PBEsol+DMFT predicts that ScNbAl4 (F-43m) has a largest lasting magnetic moment of any d shell in the paramagnetic regime of 0.056 μB, a maximum instantaneous local moment of a d shell of 1.754 μB and a m*/m_band of 1.082.
DFT (r2SCAN) predicts that IrPd₃In₄ (P4/mmm) has a calculated Eg of 0.00 eV.
TASK gives ordered Cd₀.₅Hg₀.₅MnTe₂ (P3m1) (remark: not the ground state) a calculated Eg of 0.91 eV.
DFT (r2SCAN) predicts that Ta₃Pd₂ (I4/mmm) ((001) plane strained biaxially by -1%) has a cell volume per atom of 16.6 Å³ per atom.
r2SCAN+D3(BJ) predicts that TiMo₃S₄Te₄ (P3m1) (+0.5% [112̄0] uniaxial strain) has an a-axis length of 3.381 Å, a c of 26.34 Å, a density of 6.183 g/cm³, an average nearest-neighbor distance ⟨dNN⟩ of 2.544 Å, a shortest S–X distance (X in the first shell) of 2.374 Å and a first-shell S bond distance (max.) of 2.462 Å.
GW (G0W0 from HSE06) gives BaTa₂As₂O₁₁ (R3̄m) (+2.4% (112̄0) biaxial strain, out-of-plane dimension fixed) a calculated Eg of 5.06 eV.
DFT (r2SCAN) predicts that Sr₂PdPtAg₂Ge₄ (C222) has a cell volume per atom of 20.6 Å³ per atom.
hybrid DFT (HSE06) predicts that hexagonal LiO has a calculated Eg of 4.26 eV. When LiO (P63/mmc) is measured, the optical gap is 3.0 eV (powder, 295 K, UV/Vis diffuse reflectance).
hybrid DFT (HSE06) gives Ti₃Ru₂Au (P4/mmm) an electronic DOS in a window of about ±0.2 eV centered on the Fermi energy of 0.433 states/eV per atom.
DFT (r2SCAN) gives Mg2NiAg (P4/mmm) an electronic DOS in a window of about ±0.2 eV centered on the Fermi energy of 0.443 states/eV per atom and an average Fermi velocity of 6.789 10⁵ m/s.
r2SCAN+SOC predicts that Ag₃Cu₂In (P6̄m2) has a cell volume per atom of 16.4 Å³ per atom.
HSEsol gives Ag2CdGeSe4 (I-4) a calculated Eg of 1.03 eV.
hybrid DFT (HSE06) gives Rb2ZnF4 (I4/mmm) (on the lattice of Rb2CdF4) (remark: doubtful: two programs disagree under PBEsol; without LO-TO splitting) a highest-frequency Γ mode without LO–TO splitting of 406 cm^-1.
SevenNet-l3i5 (machine-learned potential) gives scheelite LuNbO₄ (remark: doubtful: the cell is unstable against strain in DFT) an elastic stiffness coefficient c11 of 268.1 GPa, an elastic stiffness coefficient c12 of 117.5 GPa, an elastic stiffness coefficient c13 of 76.64 GPa, an elastic stiffness coefficient c33 of 220.6 GPa and an elastic stiffness coefficient c44 of 34.20 GPa.
DFT (r2SCAN) predicts that In₄N₂PAs (Pm) (+6.75% shear deformation between [010] and [001]) has a lowest zone-centre optic mode frequency (negative when imaginary) of 44.57 cm^-1.
r2SCAN+SOC gives Mg₃Cu₂Sn (P4/mmm) an electronic DOS in a window of about ±0.2 eV centered on the Fermi energy of 0.296 states/eV per atom.
optB88-vdW predicts that Tl₂MnCl₅Br (I4mm) (same cell size and shape as Cs₂MnCl₅Br) has a net magnetization of 0.33 Bohr magnetons per atom.
PET-OMat-S (machine-learned potential) predicts that MgZnCdSe₃ (P2₁) has an incompressibility of 49 GPa.
DFT-PBEsol predicts that CuIn₄AlS₈ (P4̄2m) has a calculated Eg of 0.62 eV.
DFT-PBEsol predicts that Sr3Cu2AgAs3 (R32) has an aggregate compressional wave velocity VP of 4.378 km s⁻¹, an isotropic aggregate VS of 2.535 km s⁻¹ and a Debye characteristic temperature from elastic data of 295.8 K.
PET-OMAD-S (machine-learned potential) predicts that Hg₂Sn₂Bi₃As (C2) has a cell volume per atom of 33.1 Å³ per atom.
DFT (r2SCAN) predicts that Ca₂RhPdGa (Imm2) (remark: without LO-TO splitting) has a highest-frequency Γ mode without LO–TO splitting of 235 cm^-1.
DFT (r2SCAN) gives Ba₂MnZn₂As₂O₂ (I4/mmm) a cell volume per atom of 19.3 Å³ per atom.
DFT-PBEsol predicts that Ti₇MnGe₄ (C2/m) has an incompressibility of 148 GPa.